Crystal	Symmetry	Case	Method	Remark	Result	lab value
InGaNSb	P2₁/m, No. 11	-	DFT-PBEsol	-	density of states within about 0.2 eV of the Fermi level 0.258 states/eV per atom	-
Li₃MoS₃F₃	R3, No. 146	-	optB88-vdW	-	mean electron effective mass 0.87 electron masses	-
calcite-type gallium borate	-	-	HSE06@PBE	-	calculated band gap 6.0 eV	-
Ag₂Ni₃As	R3̄m, No. 166	-	MACE-MPA-0 (machine-learned potential)	-	formation energy 0.0 eV per atom	-
Sr₂Ga₃Al₄Si	P4̄m2, No. 115	-	DFT-HSE06	doubtful: it includes the strain energy of another functional's geometry	formation energy -0.3 eV per atom	-
M-type lutetium tantalate	C2/c, No. 15	uniaxial strain ε = -1.5% along [001]	DFT-PBEsol	without LO-TO splitting	highest zone-center phonon frequency 816 cm⁻¹	-
ordered SnS₀.₁₂₅Se₀.₇₅Te₀.₁₂₅	Cmmm, No. 65	-	DFT-r2SCAN	-	density 5.979 g/cm³; mean distance to the nearest neighbour 2.985 Å; lattice constant a 8.528 Å; lattice constant b 24.16 Å; lattice constant c 4.268 Å; mean distance from the Sn site to its 6 nearest neighbours 3.019 Å	-
silver aluminum sulfide	P3m1, No. 156	-	vdW-DF3-opt2	-	volume 18 Å³ per atom	volume = 18.14 Å³/atom (diffraction)